| Formula | Symmetry | System | experiment | Method | Result |
|---|---|---|---|---|---|
| CoSrSb₂S₅ | P2₁/m | - | - | r2SCAN | average volume per atom 25 Å³ per atom |
| SrLa2NiTe5 | Pnma | - | - | r2SCAN | mass density 6.03 g/cm3; energy relative to competing phases 140 meV atom⁻¹; cohesive energy 4.26 eV atom⁻¹ |
| LaCu₃O₆ (lanthanum copper oxide) | P2₁/c | - | - | r2SCAN | formation energy per atom -1.4 eV atom⁻¹ |
| intermetallic Cr₃Mn₂ | I4/mmm | - | - | r²SCAN+rVV10 | average volume per atom 14 Å³ per atom |
| In2SnTe | I-42d | - | - | r²SCAN+rVV10 | average volume per atom 36 Å³ per atom |
| LiAgFe₂S₄ (lithium silver iron sulfide) | Pc | - | - | HSE06 | calculated minimum vertical gap between the valence and conduction bands 2.17 eV |
| Te₂Se | P6₃mc | - | - | r²SCAN+rVV10 | average volume per atom 30 Å³ per atom |
| ScCr2Si2 | I4/mmm | - | - | r2SCAN | net magnetization 0.0 Bohr magnetons per atom |
| MgGeO3 | Cc | - | MgGeO3 (ilmenite, R-3): density = 4.97 g/cm³ | r2SCAN | mass density 3.46 g/cm3; energy relative to competing phases 88 meV atom⁻¹; cohesive energy 5.09 eV atom⁻¹ |
| SnAs2Te4 | R-3m | start: HSE06 | - | G₀W₀@HSE06 with spin-orbit coupling | G0W0 class margin 0.46 eV; E_inv (G0W0, negative for inverted bands) 0.46 eV |
| YCoGe₂ (yttrium cobalt germanide) | Cmcm | - | - | r2SCAN | average volume per atom 18 Å³ per atom |
| TiZrGe₂N₅ | P3m1 | - | - | r2SCAN | formation energy per atom -0.9 eV atom⁻¹ |
| AlCuSi₂N₄ | I-4 | - | - | r2SCAN | average volume per atom 10 Å³ per atom |
| CuBeO2 | P-4m2 | - | - | r²SCAN+U | largest altermagnetic splitting between spin-up and spin-down bands 0.90 eV; mean altermagnetic band splitting 0.404 eV; E(lowest non-altermagnetic order) − E(lowest altermagnetic order) 0.4 meV per magnetic atom |
| AgAuBr₃ (silver gold bromide) | C2/m | - | - | r²SCAN+rVV10 | K_0 14 GPa |
| FeScSe₃ (iron scandium selenide) | C2/m | - | - | r²SCAN+rVV10 | largest atom-resolved magnetic moment 3.49 Bohr magnetons; μ_0M 0.00 T; energy gain of the FM state over the most stable alternative spin configuration -278 meV per magnetic atom |
| InGa3N4 | P63mc | - | In0.25Ga0.75N (alloy, wurtzite, P63mc): band gap = 2.71 eV (film, spectroscopic ellipsometry) | HSE06, with r²SCAN's spin-orbit correction | calculated energy gap of the cell's light-absorbing material 2.32 eV |
| Fe₂OF₄ | Amm2 | - | - | r²SCAN+U | net magnetization 0.0 Bohr magnetons per atom |
| BiTaO₅ (bismuth tantalum oxide) | Cc | - | - | G0W0 with spin-orbit coupling | calculated band-gap energy 2.2 eV |
| Hf₃O₅ (hafnium oxide) | P2₁/c | - | - | r2SCAN | formation energy per atom -3.5 eV atom⁻¹ |
| GdZrO₄ (gadolinium zirconium oxide) | P-1 | - | - | r2SCAN | net magnetization 0.0 Bohr magnetons per atom |
| Sr₂CaH₆ (strontium calcium hydride) | Pnma | - | - | r2SCAN | K_0 42 GPa |
| intermetallic YCo₄Al₈ | I4/mmm | - | - | r2SCAN | net magnetization 0.0 Bohr magnetons per atom |
| Mn2AlGe | I4/mmm | - | - | r2SCAN | shear modulus of elasticity 70 GPa; Young's modulus of elasticity 172 GPa |
| FeCo2Sn3 | Cmmm | - | - | r2SCAN | shear modulus of elasticity 58 GPa; Young's modulus of elasticity 149 GPa |
| Mn₄Cu₂AlGe (manganese copper aluminum germanide) | I4mm | - | - | r2SCAN | formation energy per atom -0.1 eV atom⁻¹ |
| FeGeTe₃ | Pca2₁ | - | - | r²SCAN+rVV10 | calculated band-gap energy 0.0 eV |
| LuNiGe3 | Cmmm | - | - | r2SCAN | formation energy per atom -0.5 eV atom⁻¹ |
| CaY₂O₄ (calcium yttrium oxide) | I-42d | - | - | HSE06 | calculated minimum vertical gap between the valence and conduction bands 6.06 eV |
| B2CO5 | Cmc21 | - | - | r2SCAN | average volume per atom 7 Å³ per atom |
| intermetallic Mn₄Fe₅ | I4/mmm | - | - | r2SCAN | mass density 7.12 g/cm3; energy relative to competing phases 119 meV atom⁻¹; cohesive energy 3.91 eV atom⁻¹; D(E_F) 0.58 per eV per atom |
| Cu₂Zn₃O₄ (copper zinc oxide) | Cc | - | - | r2SCAN | net magnetization 0.0 Bohr magnetons per atom |